{"formula": "Au6CdZrSe6", "sg": "R3", "case": "pressure: 6 GPa", "xc": "HSEsol", "calculated electronic band gap [eV]": 0.47}
{"formula": "InSn2N", "sg": "P63/mmc", "xc": "LAK", "calculated electronic band gap [eV]": 0.00}
{"formula": "ZrCuHg2", "sg": "F-43m", "case": "(001) biaxial strain, ε∥ = +3%, ε⊥ = 0", "xc": "DFT (PBEsol)", "calculated electronic band gap [eV]": 0.00}
{"formula": "BaCd2P2", "sg": "P-3m1", "case": "(11-20) biaxial strain, ε∥ = +1%, ε⊥ = 0", "xc": "PBE0", "calculated electronic band gap [eV]": 1.80, "measured": "unstrained BaCd2P2 (P-3m1): band gap = 1.46 eV (powder, photoluminescence)"}
{"formula": "wolframite-type ScTaO4", "case": "uniaxially strained by +3% along [001]", "xc": "r2SCAN meta-GGA", "calculated electronic band gap [eV]": 4.45}
{"formula": "GaAl6BN8", "sg": "P-42m", "xc": "DFT (PBE)", "calculated electronic band gap [eV]": 3.27}
{"formula": "Ti2TaHfSi4", "sg": "Pmmm", "case": "+2% isotropic strain within the (001) plane", "xc": "DFT (PBE)", "calculated electronic band gap [eV]": 0.00}
{"formula": "GeIn3SbSe7", "sg": "P3m1", "case": "on the lattice of GeBi3SbSe7", "xc": "HSEsol", "calculated electronic band gap [eV]": 0.45}